Compound & Symmetry & Method & Calculated VBM–CBM gap [eV] & lab value \\
\hline
BiBr$_{3}$ & R$\bar{3}$c & DD-RSH-CAM with spin-orbit coupling & 1.78 & - \\
Cu$_{3}$KS$_{2}$ & C2/m & hybrid DFT (HSE06) & 1.53 & band gap 1.46 eV (powder, UV-vis absorption) \\
RbCl$_{3}$ & P2$_{1}$2$_{1}$2$_{1}$ & r2SCAN+rVV10 & 2.87 & - \\
BNH$_{2}$ & R3m & r2SCAN+rVV10 & 6.07 & - \\
antiperovskite Ca$_{3}$SbN & - & r2SCAN+rVV10 & 0.70 & - \\
InBO2 & R-3m & hybrid DFT (HSE06) & 1.25 & - \\
Zr2NbVSb2 & P-4m2 & DFT (r2SCAN) & 0.00 & - \\
MgScB$_{2}$N & R3m & DFT (r2SCAN) & 0.00 & - \\
RbZrS2F & P21/m & hybrid DFT (HSE06) & 2.63 & - \\
InTeI & P21/c & DD-r2SCANH with spin-orbit coupling & 2.49 & - \\
ThO2 & Fm-3m & hybrid DFT (HSE06) & 6.12 & band gap 5.4 eV (fluorite (cubic), single crystal, spectroscopic ellipsometry) \\
CaMgTl2 & Fm-3m & DFT (r2SCAN) & 0.00 & - \\